DFT results

formula	symmetry	case	theory	remark	result	expt.
trigonal GaAlN2	P3m1	under biaxial strain of +2% in the (11-20) plane, other dimensions fixed	PBEsol	-	min. optical phonon freq. at Γ (imag. as negative) 181.4 1/cm; mean electronic dielectric constant ε_∞ 5.277; directionally averaged long-wavelength refractive index 2.297	Al0.5Ga0.5N (alloy, P63mc): electronic permittivity 4.4 (film, in the basal plane, infrared ellipsometry)
β-quartz GeO2	-	-	PBE	-	formation enthalpy -1.56 eV/atom	GeO2 (phase not stated): formation enthalpy -580 kJ/mol (298 K)
CdMnO2	R-3m	-2.4% biaxial strain in the (0001) plane	PBE	-	lattice strain Δd/d_0 of the (0001) planes 2.502 %	-
GeSe	-	sheet	PBE	-	ionization potential 4.52 eV	-
BaAl2PbO6	P4/mmm	at 1.5 GPa	r2SCAN	-	cell volume per atom 11.1 Å^3/atom	-
MgZnSe2	R-3m	+1% uniaxial strain along [0001]	PBEsol	without LO-TO splitting	maximum zone-center phonon frequency (no LO-TO splitting) 284 1/cm	-
orthorhombic Dy3Cr3B	Fdd2	-	PBE	-	cell volume per atom 18.7 Å^3/atom	-
SnGaGe2	Pmm2	-	PBEsol	-	ρ 6.793 g/cm^3; average distance from each atom to its closest neighbor 2.757 Å; lattice parameter along the a axis 4.880 Å; unit cell dimension b 5.510 Å; cell length c 3.033 Å; Ga-site bond length averaged over the 6 nearest neighbours 2.834 Å	-